DFT results

hybrid DFT (HSE06) run on PdGeS [Pca21] finished: theoretical band gap = 0.51 eV
DFT (r2SCAN) run on InMoTi₂ [Fm3̄m], (111) surface plane finished: work function = 4.02 eV
DFT (r2SCAN) run on Ag₅Ba [P6/mmm] finished: volume = 22.7 Å³/atom; vs experiment: volume = 22.42 Å³/atom (diffraction)
DFT (r2SCAN) run on Mo₃KTe₃ [P6₃/m] finished: shear modulus = 19 GPa, Young's modulus = 46 GPa
DD-RSH-CAM with spin-orbit coupling run on Ta₃YO₉ [P2₁/m] finished: theoretical excess of the least direct gap over the band gap by DD-RSH-CAM = 0.16 eV
hybrid DFT (HSE06) run on AlSiTe₃ [P3̄1m] finished: theoretical least direct gap = 1.98 eV, density = 4.61 g/cm³, energy above competing phases = 4 meV/atom
DFT (r2SCAN) run on G-type lanthanum disilicate finished: shear modulus = 41 GPa, Young's modulus = 107 GPa
r²SCAN+rVV10 run on InSbTe₃ [P2₁/m] finished: formation energy = -0.26 eV/atom
RPBE run on HfBeTe [Cmcm], (010) surface plane, slab: large finished: adsorption energy of H by RPBE = 0.03 eV, adsorption energy of OOH by RPBE = 4.514 eV, adsorption energy of H less that of OOH by RPBE = -4.49 eV
r²SCAN-L run on Hf₄CN₃ [R3̄m] finished: formation energy = -1.61 eV/atom
r²SCAN+rVV10 run on AuSi [Cmcm], (100) surface plane finished: surface energy = 0.85 J/m2
DFT (r2SCAN) run on orthorhombic Cu2GeSe3 [Imm2] finished: volume = 21.6 Å³/atom; vs experiment: Cu2GeSe3 (Cc): volume = 21.48 Å³/atom (293 K, diffraction)
r²SCANh run on cubic PTO finished: theoretical band gap = 2.60 eV
r²SCAN+rVV10 run on Cu₂Ge₃O₈ [C2/m] finished: largest atomic moment = 0.70 μB, magnetisation = 0.00 T, lead of parallel spins over the best other order = -5 meV per magnetic atom
DFT (r2SCAN) run on LaKO₂ [R3̄m] finished: net magnetic moment = 0.00 μB/atom
DFT (r2SCAN) run on Ti3CdC2 [P63/mmc] finished: formation energy = -0.78 eV/atom
r²SCAN+rVV10 run on PbGe₃ [P4̄m2] finished: density = 6.60 g/cm³, energy above competing phases = 189 meV/atom, cohesive energy = 3.63 eV/atom, states at Fermi level = 0.07 per eV per atom
the study of adsorption in HSE06 (starting from r²SCAN's structures) run on ordered Sn₀.₅Ge₀.₅O₂ [Cmmm], (100) surface plane finished: adsorption energy of CO by HSE06 = -0.50 eV
hybrid DFT (HSE06) run on CdAgF₆ [P1̄] finished: theoretical band gap = 1.88 eV
r²SCAN+rVV10 run on InGa3Sb4 [P-43m] finished: volume = 30.0 Å³/atom
RPBE run on SnPd₈ [I4/mmm], (301) surface plane (remark: on (301), next to Pd) finished: barrier to splitting adsorbed O2 in RPBE = 0.696 eV, barrier to splitting gaseous O2 in RPBE = 0.45 eV, energy of O2's fragments side by side in RPBE = -1.61 eV, transition-state energy for splitting O2 in RPBE = 0.45 eV
r²SCAN+rVV10, with faces that a learned potential relaxed and DFT didn't run on HgK₂Te₂ [Ibam] finished: formation energy of a 5 nm particle, from slabs that a learned potential relaxed and DFT didn't = -0.809 eV per atom
revTPSS run on CoHoSi [P4/nmm] (remark: 4f moments left out) finished: net magnetic moment = 0.00 μB/atom
r²SCAN+U run on CuAl8W7O32 [C2] finished: volume = 10.0 Å³/atom